BaSrZrPbO₆ [Pmmm] / PBE / average volume per atom 15.4 Å3/atom
Lu [P63/mmc], -2.25% uniaxial strain along [0001] / PBE / average volume per atom 28.6 Å3/atom [observed: unstrained Lu (P63/mmc): volume = 29.69 Å³/atom (diffraction)]
ordered Sn₀.₅Ge₀.₅Se, 2D sheet / LDA / ionisation energy 4.79 eV
ordered Mg₀.₂₅Zn₀.₇₅O [P3m1], -2% equibiaxial strain in (0001) / PET-OMat-S+D3(BJ) (machine-learned potential) / strain energy per atom 6.596 meV/atom / average in-plane stress (σ_xx + σ_yy)/2 (tensile > 0) -4.408 GPa
Sr₂HfTiO₆ [I4/m] / r2SCAN (remark: doubtful: it includes the strain energy of another functional's geometry) / heat of formation -3.60 eV/atom
CrNbC₂ [R3̄m] / SevenNet-0 (machine-learned potential) / VRH shear modulus G 90.28 GPa / Hill-averaged Young's modulus 241.6 GPa / c11 379.3 GPa / c12 211.2 GPa / c13 188.6 GPa / c33 316.2 GPa
CuSiO3 [Pmn21], at 0.5 GPa / PBE+D3(BJ) / unit-cell parameter a 2.845 angstrom / unit-cell parameter b 4.426 angstrom / unit-cell edge length c 9.535 angstrom / D_calc 3.863 g/cm3 / mean nearest-neighbor separation 1.666 angstrom / minimum distance from Cu to its nearest neighbors 1.804 angstrom
Ag₂GaAlO₄ [Pc] / PBEsol / D_calc 6.022 g/cm3 / mean nearest-neighbor separation 1.917 angstrom / unit-cell parameter a 5.501 angstrom / unit-cell parameter b 6.982 angstrom / unit-cell edge length c 5.405 angstrom / β (conventional cell) 90.31 degrees
NbMoS₂Se₂ [P6̄m2] / LDA / electronic DOS in a window of about ±0.2 eV centered on the Fermi energy 0.506 states/eV per atom
AlB₄N₅ [R3m] / SevenNet-0 (machine-learned potential) (remark: without LO-TO splitting) / highest optical phonon frequency at Γ 1252 1/cm
Ti₃Nb₂N₅ [R3̄m] / MACE-MPA-0 (machine-learned potential) / VRH shear modulus G 140.1 GPa / Hill-averaged Young's modulus 359.4 GPa / c11 466.6 GPa / c12 169.9 GPa / c13 215.6 GPa / c33 356.6 GPa
α-NaN₃ / HSE06@PBE / theoretical bandgap 5.18 eV
ordered MoS₁.₅Se₀.₅, 2D sheet, uniaxial Δa/a_0 = -1.5%, with a the shortest lattice vector / GFN1-xTB (tight binding) / conduction-band effective mass 0.56 m_e
AgCuCl₂ [P3m1], -1.2% equibiaxial strain in (0001) / PET-OMat-S (machine-learned potential) (remark: without LO-TO splitting) / highest optical phonon frequency at Γ 250 1/cm
zinc-blende InAs [F-43m], +2% biaxial strain in the (110) plane / AM05 / average volume per atom 29.7 Å3/atom [observed: unstrained InAs (F-43m): volume = 27.79 Å³/atom (diffraction)]
InGaAl₈Sb₁₀ [Cm] / PET-MAD-S 1.6 (machine-learned potential) / heat of formation -0.25 eV/atom
LaVO3 [Imma] / PBE (remark: doubtful: it includes the strain energy of another functional's geometry) / heat of formation -2.93 eV/atom
TaWSe₂S₂, 2D sheet / r2SCAN+rVV10 (remark: doubtful) / work function 5.67 eV
Ge₂SiN₄ [Pm], +2% uniaxial strain parallel to [010] / LDA / strain energy per atom 5.718 meV/atom / applied uniaxial stress (σ > 0 for tension) 8.005 GPa
Hg₂Zn₂S₃Se [P3m1] / r2SCAN / hole effective mass (harmonic mean over directions) 0.265 m_e
Ge [Ia3̄] / PBEsol / lowest zone-centre optic mode frequency (negative when imaginary) 72.16 1/cm
Zn₂SiGeN₄ [Pc], (001) plane strained biaxially by +2%, remaining dimensions unchanged / PBEsol / conduction-band effective mass 0.24 m_e
Ti₂VC₂N [I4mm] / PBE (remark: doubtful: it includes the strain energy of another functional's geometry) / heat of formation -1.00 eV/atom
WMoSe₂Te₂ [P3m1], pressurized to 1.5 GPa / MACE-MPA-0+D3(BJ) (machine-learned potential) / average volume per atom 21.7 Å3/atom